[r2SCAN] LuAs2P (Pm): volume = 20.3 Å³/atom
[r2SCAN] B1 TiC, +1.5% uniaxial deformation along [110]: volume = 10.2 Å³/atom; vs experiment: unstrained TiC (Fm-3m): volume = 10.13 Å³/atom (diffraction)
[r2SCAN] RbPtO6Cl (P312), -0.5% uniaxial deformation along [0001]: volume = 14.6 Å³/atom
[PBEsol] Cd3ZnS2Te2 (P3m1), under 6 GPa: volume = 25.3 Å³/atom